Calculated properties

Crystal	Symmetry	measured	Method	Result
Mn2CoGaC	P4/mmm	-	r2SCAN	reflectance (450 nm) 40 %; reflectance (550 nm) 37 %; reflectance (633 nm) 45 %; reflectance (650 nm) 46 %
CaMgPd2	P4/mmm	-	r2SCAN	colour CIELAB (L*) 85; colour CIELAB (a*) -4; colour CIELAB (b*) 9; colour CIELAB (C*) 10
BaPbCl4	P4/mmm	-	HSE06	calculated band gap 4.23 eV
Y2SCl4	C2/c	-	r2SCAN	distance to the next valence band 0.00 eV
ZrZnAl2	P4/mmm	-	r2SCAN	colour CIELAB (L*) 76; colour CIELAB (a*) -3; colour CIELAB (b*) -2; colour CIELAB (C*) 3
C17H15N3OS	P-1	-	r²SCAN+rVV10	hole mass (at 12° from the normal to the bc plane) 9.2 m_e; hole mass (at 4° from [01−1]) 15 m_e; hole mass (at 19° from [111]) 23 m_e
CsAu(IO3)4	C2	-	r2SCAN	elastic constant (C11) 42.8 GPa; elastic constant (C12) 8.9 GPa; elastic constant (C13) 9.4 GPa; elastic constant (C22) 23.0 GPa; elastic constant (C23) 14.3 GPa; elastic constant (C33) 46.4 GPa
defect chalcopyrite CdGa2Se4	-	electron mass = 0.14 m_e (single crystal, 13 K, analysis of measured exciton spectra)	r²SCAN+rVV10	electron mass (in the ab plane) 0.16 m_e; electron mass (along c) 0.23 m_e